Au2Si3Sr2Zn3 (C2, monoclinic)
functional: HSE12+SOC
V/N: 20.1 Å³ per atom

CaCdNaSb (F-43m, cubic)
functional: HSE06 hybrid DFT
V/N: 27.6 Å³ per atom

InSnZn (P4/nmm, tetragonal)
functional: GGA-PBEsol
V/N: 23.5 Å³ per atom

Cu6SbY (P4/mmm, tetragonal)
functional: HISS
V/N: 15.7 Å³ per atom

CsF6HgRb (P3m1, trigonal)
functional: DFT-LDA
V/N: 16.1 Å³ per atom

CuPtTi (P63/mmc, hexagonal)
functional: PET-OMAD-S (machine-learned potential)
V/N: 14.4 Å³ per atom

BrLaS (P4/nmm, tetragonal)
functional: r²SCAN+D3(BJ)
V/N: 29.0 Å³ per atom

As4Ca3Pd (Immm, orthorhombic)
functional: BEEF-vdW
V/N: 25.2 Å³ per atom

ordered Na2Se0.75S0.25 (Pm-3m, cubic)
functional: TPSS
V/N: 26.0 Å³ per atom

BaSiN2 (I-42d), +2.4% biaxial strain in the (110) plane
functional: SOGGA11
V/N: 14.4 Å³ per atom
experimental value: unstrained BaSiN2 (Cmce): volume 15.09 Å³/atom (150 K, diffraction)

As2In4NSb (R3m, rhombohedral)
functional: DFT-LDA
V/N: 25.7 Å³ per atom

CuSiY (Cmcm, orthorhombic)
functional: GGA-PBEsol
V/N: 18.0 Å³ per atom
experimental value: CuSiY (P63/mmc): volume 18.49 Å³/atom (diffraction)

CuMg2Sc2 (I4/mmm, tetragonal)
functional: GGA-PBEsol
remark: doubtful: it relaxed to a cell whose proportions differ from the given one's by over 8%
V/N: 20.3 Å³ per atom

TaNiIr2 (I-4m2)
functional: r2SCAN meta-GGA
V/N: 14.1 Å³ per atom

RuIr (P-6m2)
functional: r2SCAN meta-GGA
V/N: 13.9 Å³ per atom

ordered In0.4Al0.6P0.2As0.8 (I-4m2, tetragonal), at 4 GPa
functional: PBEsol+D3(BJ)
V/N: 22.5 Å³ per atom